SrAu$_{5}$ in #191, uniaxially strained by +0.75% along [0001] by PBE => lowest optical-branch frequency at the BZ center (negative for an imaginary mode) 37.87 cm^-1
antifluorite K$_{2}$PtBr$_{6}$, ε$_{biax}$ = +3% in the (001) plane by HSE06@PBE => calculated band gap 1.77 eV
WCu in R-3m, -2.25% biaxial strain in the (0001) plane, other dimensions held by PBEsol => mean nearest-neighbour distance 2.617 Å, shortest Cu nearest-neighbour distance 2.617 Å, longest Cu–X distance (X = first-shell neighbor) 2.705 Å
Au in Fm-3m by r2SCAN+rVV10 => electronic density of states near the Fermi level (within about 0.2 eV) 0.270 states/eV per atom, mean carrier speed at the Fermi energy 14.18 10⁵ m/s, Voigt–Reuss–Hill shear modulus 20.73 GPa, Young's modulus (Voigt–Reuss–Hill average) 59.70 GPa, elastic constant C$_{11}$ 181.6 GPa, elastic constant C$_{12}$ 157.9 GPa [lab value: shear modulus 27 GPa, Young's modulus 80 GPa, C11 186 GPa (single crystal, 298 K, adiabatic), C12 157 GPa (fcc)]
In$_{2}$AlN$_{3}$ in #164, uniaxially strained by +2.4% along [11-20], zero transverse strain by MACE-MPA-0 (machine-learned potential) => strain energy per atom 6.465 meV atom⁻¹, uniaxial stress (tension positive) 7.303 GPa
PbSiGe$_{2}$ in #156 by PET-OMAD-S (machine-learned potential) => enthalpy of formation 0.23 eV per atom
MgCdGa$_{4}$O$_{8}$ in #216, uniaxially strained by +2% along [110], zero transverse strain by AM05 => CBM effective mass 0.23 mₑ
rock-salt NbC in Fm-3m by LAK => electronic density of states near the Fermi level (within about 0.2 eV) 0.340 states/eV per atom, mean carrier speed at the Fermi energy 8.719 10⁵ m/s
Ge$_{5}$C$_{7}$ in #156 by MACE-MPA-0 (machine-learned potential) => V/N 11.6 Å^3/atom
CoIrCl$_{6}$, 2D sheet by LDA => ionization energy 6.37 eV
Ca2AsF in P-3m1 by PBEsol => V/N 23.0 Å^3/atom
PbO in #129, at the lattice parameters of SnO by vdW-DF2 (remark: doubtful: it relaxed to a cell whose proportions differ from the given one's by over 8%) => maximum phonon frequency at Γ (simulation cell) 425.9 cm^-1
Hg2GeSe4 in I-4, +1% biaxial strain in the (100) plane by PBEsol => strain energy per atom 0.568 meV atom⁻¹, mean biaxial stress (tension positive) 0.378 GPa
In₄TeSSe₂, 2D form by HSE06@PBE (remark: doubtful) => electron affinity 4.18 eV
cubic perovskite CdCsF₃ by PBE => static dielectric constant κ 9.6
KSrCO$_{3}$F in #187, uniaxially strained by +4.5% along [0001], zero transverse strain by r2SCAN => static dielectric constant κ 11.2
Pb$_{3}$SnTi$_{2}$O$_{9}$ in #25, biaxially strained by +3.6% in the (010) plane, cell otherwise fixed by PET-OMat-S (machine-learned potential) => strain energy per atom 15.96 meV atom⁻¹, mean biaxial stress (tension positive) 4.362 GPa
ZrSe$_{3}$ in #11, uniaxially strained by +1.5% along [100], zero transverse strain by r2SCAN+D3(BJ) => mean nearest-neighbour distance 2.538 Å, shortest Se nearest-neighbour distance 2.346 Å, longest Se–X distance (X = first-shell neighbor) 2.915 Å
ordered In$_{0.5}$Ga$_{1.5}$O$_{3}$ in #8, pressure: 3 GPa by GFN1-xTB (tight binding) => V/N 12.1 Å^3/atom
Cu2S in Pn-3m, -3% biaxial strain in the (001) plane by r2SCAN => D$_{calc}$ 4.496 g/cm³, mean nearest-neighbour distance 2.125 Å, shortest S nearest-neighbour distance 2.125 Å, longest S–X distance (X = first-shell neighbor) 2.125 Å, out-of-plane strain normal to (001) 5.648 % [lab value: unstrained Cu2S (chalcocite, P21/c): density 5.8 g/cm³]
ScCu2AlO4 in C2/m by SevenNet-0+D3(BJ) (machine-learned potential) => enthalpy of formation -2.24 eV per atom
MoSSe in #187, biaxially strained by +1.6% in the (0001) plane, cell otherwise fixed by PBE+D3(BJ) (remark: without LO-TO splitting) => maximum zone-center phonon frequency (no LO-TO splitting) 447 cm^-1 [lab value: MoSSe (Janus 2H-type monolayer, P3m1): highest zone-centre phonon 444 cm⁻¹ (monolayer, 10 K, Raman)]
ordered Hf$_{0.5}$Ti$_{0.5}$O$_{2}$ in #11 by PBEsol => enthalpy of formation -3.37 eV per atom [lab value: HfTiO4 (orthorhombic alpha-PbO2 type, disordered, Pbcn): formation enthalpy -2034 kJ/mol (powder, 298 K, oxide-melt solution calorimetry with tabulated oxide enthalpies)]
RbLuO$_{2}$ in #166 by PBE => CBM effective mass 0.36 mₑ
LiMg$_{6}$CrO$_{8}$ in #123 by PBE (remark: doubtful: the gap is so narrow that the bands may be inverted) => CBM effective mass 0.67 mₑ
AlB$_{3}$N$_{2}$P$_{2}$ in #8 by r2SCAN+rVV10 => electronic density of states near the Fermi level (within about 0.2 eV) 0.161 states/eV per atom
ordered In$_{0.2}$Ga$_{0.8}$As in #82 by r2SCAN => V/N 23.8 Å^3/atom
Ir by PBEsol => elastic constant C$_{44}$ 285.5 GPa, Poisson's ratio from the Hill-averaged bulk and shear moduli 0.243, polycrystalline longitudinal elastic wave velocity v$_{l}$ 5.616 km/s, shear sound speed (polycrystalline) 3.273 km/s, Debye temperature Θ$_{D}$ from the average sound velocity 447.6 K [lab value: C44 270 GPa (0 K), Poisson's ratio 0.2495 (298 K, quasi-isotropic), longitudinal speed of sound 5380 m/s (fcc, 293 K), transverse speed of sound 3050 m/s (fcc), Debye temperature 425 K (fcc, 0 K)]
WMoS$_{2}$Se$_{2}$, 2D sheet, +0.8% in-plane biaxial strain by PBE (remark: doubtful) => ionization energy 5.35 eV
Ti$_{3}$Mo$_{3}$Cu$_{7}$ in #160 by PBEsol => enthalpy of formation 0.04 eV per atom
InP, uniaxially strained by -3% along [110] by PBE => calculated E$_{g}$ (direct) 0.350 eV [lab value: unstrained InP (F-43m): band gap 1.34 eV (298 K)]
ordered Sn$_{0.625}$Ge$_{0.375}$O in #99, P4mm ordered phase, 33% dissimilar pairs by SevenNet-l3i5 (machine-learned potential) (remark: doubtful: it includes the strain energy of another functional's geometry) => E − E(Cm ordering) 1.172 meV atom⁻¹